First-principles data

Crystal, Space group, Case, Theory, Remark, Result, measured
Tl2Cr3TaO8, R-3m, -, PBE+U, -, largest single-site spin moment (m_max) 3.120 μB, -
Li5Ti2Ni5O12, C2, -, DFT (r2SCAN), -, largest single-site spin moment (m_max) 1.620 μB, -
CoTeVO6, #102, -, DFT (r2SCAN), -, largest single-site spin moment (m_max) 2.660 μB, -
Cu3MgO4, #215, at 8 GPa, DFT (PBE), -, largest single-site spin moment (m_max) 0.517 μB, -
SnNiLa2O6, #225, at 10 GPa, WC, -, largest single-site spin moment (m_max) 1.507 μB, -
GaFeNaF6, #150, -, PBE+U, -, largest single-site spin moment (m_max) 3.800 μB, -
Ca2Ti2MnO8, C2/m, +2% biaxial strain in the (001) plane, DFT (PBEsol), -, largest single-site spin moment (m_max) 2.376 μB; total energy per atom referenced to zero strain 5.725 meV/atom; mean in-plane normal stress in the tension-positive convention 3.836 GPa, -
NiLiP2O7, #5, -1.6% biaxial strain in the (100) plane, DFT (r2SCAN), -, largest single-site spin moment (m_max) 0.941 μB; total energy per atom referenced to zero strain 4.010 meV/atom; mean in-plane normal stress in the tension-positive convention -4.023 GPa, -
La4PdCoO8, C2/m, -, DFT (PBE), doubtful, largest single-site spin moment (m_max) 1.920 μB, -
OsEuC2, #63, -, PBE+U, -, largest single-site spin moment (m_max) 6.690 μB, -
rhombohedral FeLaO3, -, -, DFT (r2SCAN), -, largest single-site spin moment (m_max) 3.990 μB, "FeLaO3 (Pnma): ordered moment = 4.4 μB (for Fe, at 110 K, by neutron diffraction, on a polycrystal)"
MnCd4Te5, #44, -, HSEsol, -, largest single-site spin moment (m_max) 4.472 μB, -
MnP-type FeAs, -, +2.4% biaxial strain in the (010) plane, DFT (PBE), -, largest single-site spin moment (m_max) 1.273 μB; mean in-plane normal stress in the tension-positive convention 5.897 GPa, "unstrained FeAs (MnP type, Pnma): ordered moment = 0.5 μB (for Fe, double-helical spin order)"
FeNaO2, #12, -1% biaxial strain in the (001) plane, DFT (r2SCAN), -, largest single-site spin moment (m_max) 4.051 μB, "unstrained FeNaO2 (β, Pna21): ordered moment = 4.2 μB (for Fe, 290 K)"
Ti2NiMnO6, #146, -, DFT (PBEsol), not the ground state, largest single-site spin moment (m_max) 4.198 μB, -
Ti2CoCu, P4/mmm, +0.5% biaxial strain in the (100) plane, DFT (LDA), doubtful, largest single-site spin moment (m_max) 0.000 μB, -